Calculated properties

Al₅Mn [#51] was studied in r2SCAN, where its field gradient Vzz (Mn) equals -0.90 ×10²¹ V/m², its field gradient's asymmetry (Mn) equals 0.43, its quadrupole coupling size (Mn) equals 7.16 MHz and its highest NQR line (Mn) equals 2.08 MHz. Within r2SCAN, GaF3 [Im-3] is found to have a volume of 12.1 Å³/atom. Experimentally, GaF3 (R-3c) has a volume of 11.77 Å³/atom (293 K, diffraction). Ag₄Pd₂Ca [#139] was studied in r2SCAN, where its width of hyperbolic range equals 0.00 eV and its mean interband ε2 from 800 to 2500 nm equals 36. ScTe₂ [#71] was studied in r2SCAN+rVV10, where its elastic constant (C44) equals 25.7 GPa, its elastic constant (C55) equals 47.7 GPa and its elastic constant (C66) equals 9.9 GPa. C₁₈H₁₄N₂O₄ [#2] was studied in r2SCAN+rVV10, where its elastic constant (C45) equals -11.4 GPa, its elastic constant (C46) equals 19.4 GPa and its elastic constant (C56) equals -15.3 GPa. BiGa₂Ba₅ [#140] was studied in r2SCAN, where its field gradient Vzz (Ga) equals -3.28 ×10²¹ V/m², its field gradient's asymmetry (Ga) equals 0.89, its quadrupole coupling size (Ga) equals 13.6 MHz, its highest NQR line (Ga) equals 7.62 MHz, its field gradient Vzz (Bi) equals 13.1 ×10²¹ V/m² and its field gradient's asymmetry (Bi) equals 0.00. NASICON-type CuTi₂P₃O₁₂ was studied in r2SCAN, where its volume equals 12.3 Å³/atom. palladium(II,IV) fluoride [#167] was studied in r2SCAN, where its density equals 5.26 g/cm³.